| formula | symmetry | system | theory | remark | result | experiment |
|---|---|---|---|---|---|---|
| WMo₃ | P2/m | +0.75% uniaxial strain along [001] | r2SCAN meta-GGA | - | V/N 15.8 A^3/atom | - |
| Ca2NiPdO6 | R-3 | R-3 order with 0% unlike pairs | r2SCAN meta-GGA | - | enthalpy of formation -1.73 eV per atom | - |
| FeCo₂Ge | P4/mmm | - | vdW-DF | doubtful: it includes the strain energy of another functional's geometry | enthalpy of formation 0.05 eV per atom | FeCo2Ge (Fm-3m): formation enthalpy -46.39 kJ/mol (powder, 298 K, high-temperature direct synthesis calorimetry) |
| RhPdBi | P4/nmm | - | DFT (PBEsol) | doubtful: the cell is unstable against strain in DFT | elastic tensor component C11 174.4 GPa; elastic tensor component C12 106.7 GPa; elastic tensor component C13 107.3 GPa; elastic tensor component C33 236.9 GPa; elastic tensor component C44 -22.53 GPa | - |